Simulation summary

Crystal  Space group  System  Method  Remark  Result  lab value
Zr3CuPtNiAl3  P-6  -  DFT-PBEsol  doubtful: the average over energy may be far from the value at the Fermi level itself, and can even change the other way  D(E) averaged from about 0.2 eV below to about 0.2 eV above E_F 0.511 states/eV per atom  -
Lu2Sc2InN5  R3m  -  DFT-r2SCAN  doubtful  lattice thermal conductivity parallel to c (300 K) 6.003 W/m·K  -
CdPd2Cu  Fm-3m  same cell size and shape as ZnPd2Cu  DFT (LDA)  -  D(E) averaged from about 0.2 eV below to about 0.2 eV above E_F 0.199 states/eV per atom; average v_F 9.115 10⁵ m/s  -
Sr2HgO2Cl2  C2/m  -  DFT-PBEsol  -  conduction-band effective mass 0.55 m0  -
Ga4Pb  I4/m  -  DFT-r2SCAN  -  density ρ 7.781 g/cm³; average nearest-neighbour interatomic distance 2.901 Å; unit-cell edge length a 8.044 Å; cell parameter along the c axis 3.207 Å; ⟨d⟩ from the Ga site to its 12 NNs 3.066 Å  -
Cd3HgSb4As4  R3m  -  DFT-HSE06  -  D(E) averaged from about 0.4 eV below to about 0.4 eV above E_F 0.340 states/eV per atom  -
Li2TiF6  P-31m  -  DFT-HSE06  -  calculated electronic band gap 6.86 eV  -
Pb2SeTe  R3m  -  HISS  -  calculated electronic band gap 1.19 eV  PbSe0.5Te0.5 (alloy, Fm-3m): band gap = 0.3 eV (300 K, optical gap)